Calculated properties

| Formula | Symmetry | Case | observed | Method | Remark | Result |
|---|---|---|---|---|---|---|
| CaPd2Sb | #166 | - | - | PBEsol | - | elastic constant C13 26.57 GPa; elastic constant C33 46.19 GPa; elastic constant C44 18.51 GPa; unscreened plasma energy averaged over polarisation directions 5.218 eV; in-plane Drude plasma frequency 5.949 eV; mean ρ0 × λ over crystal directions 13.64 10⁻¹⁶ Ω m² |
| CuHgAl4 | P4/mmm | - | - | r2SCAN+SOC | - | average DOS within approximately ±0.4 eV of the Fermi level 0.258 states/eV per atom |
| Mg3HgZn4S8 | P3m1 | - | - | HSE06 | - | me* 0.27 m_0 |
| BaMgSe2 | #63 | - | - | PBEsol | without LO-TO splitting | highest-frequency Γ mode without LO–TO splitting 317 cm⁻¹ |
| GaAlS2Se | Cm | - | - | HSE06 | - | calculated band gap Eg 3.00 eV |
| LaLuO3 | #187 | - | LaLuO3 (Pnma): optical gap = 5.6 eV (at an unstated temperature, on a single crystal) | WC | - | calculated lowest direct bandgap 2.084 eV |
| K3BiTe4 | #217 | - | - | r²SCAN | - | formation energy per atom -0.76 eV per atom |
| Hf3ZrCN3 | #107 | - | - | LDA | - | average DOS within approximately ±0.2 eV of the Fermi level 0.267 states/eV per atom |
| YScAl2O6 | R-3 | - | - | TASK | - | me* 2.11 m_0 |
| LaNbO4 | #88 | under biaxial strain of -0.8% in the (001) plane | unstrained LaNbO4 (monoclinic fergusonite, C2/c): highest zone-centre phonon = 803.4 cm⁻¹ (powder, 300 K, Raman spectroscopy) | r²SCAN | without LO-TO splitting | highest-frequency Γ mode without LO–TO splitting 813 cm⁻¹ |
| Ni3CuAl4 | #123 | - | - | LDA | - | average DOS within approximately ±0.2 eV of the Fermi level 0.310 states/eV per atom |
| LiAgAl2Se3Te | #1 | - | - | r2SCAN+D3(BJ) | - | calculated band gap Eg 2.41 eV |